Simulation summary

## C<sub>6</sub>H<sub>12</sub>N<sub>2</sub>PdS<sub>4</sub> in P-1, triclinic
TASK results
calculated min. direct gap: 2.814 eV

## Hf2SnSe6 in C2/m, +1.8% shear strain between [010] and [100]
B3PW91 results
calculated min. direct gap: 1.779 eV

## C10H4Cl5NO2S in P-1, -3% uniaxial strain along [001], other dimensions held
r2SCAN+D3(BJ) results
calculated min. direct gap: 2.335 eV

## Ga<sub>5</sub>Al<sub>2</sub>Sb<sub>7</sub> in I-4m2, tetragonal
DFT-r2SCAN results
calculated min. direct gap: 0.732 eV

## Pb<sub>6</sub>CdSTe<sub>6</sub> in R3m, rhombohedral
DFT (LDA) results
calculated min. direct gap: 0.645 eV

## Cu<sub>6</sub>GeWSe<sub>8</sub> in F-43m, cubic
TPSSh results
calculated min. direct gap: 0.768 eV

## C<sub>14</sub>H<sub>14</sub>N<sub>4</sub>O<sub>4</sub> in P-1, triclinic, under 1 GPa
HSE06+D3 results
calculated min. direct gap: 3.151 eV

## CuAgB<sub>2</sub>S<sub>4</sub> in I-4, tetragonal
DFT-HSE06 results
calculated min. direct gap: 3.069 eV
directional harmonic mean hole mass ⟨1/m<sub>h</sub>*⟩⁻¹: 0.753 m_0

## CsNaZn<sub>3</sub>O<sub>4</sub> in Cm, monoclinic
DFT (LDA) results
calculated min. direct gap: 1.446 eV

## Bi2O2Se in I4/mmm, +1.5% uniaxial strain along [100]
DFT-HSE06 results
calculated min. direct gap: 1.986 eV
directional harmonic mean hole mass ⟨1/m<sub>h</sub>*⟩⁻¹: 0.455 m_0
E(ε) − E(0): 1.671 meV atom⁻¹
uniaxial stress (tension positive): 1.956 GPa
measured: unstrained Bi2O2Se (I4/mmm): hole mass 0.3 m_e (single crystal, transverse, ARPES)

## ZrSnSi<sub>2</sub>O<sub>8</sub> in I-4, tetragonal
DFT-HSE06 results
calculated min. direct gap: 4.818 eV
median ħω of optical transitions: 11.63 eV

## MgHg<sub>2</sub>Be<sub>2</sub>S<sub>5</sub> in I-4m2, tetragonal
DFT-HSE06 results
calculated min. direct gap: 2.340 eV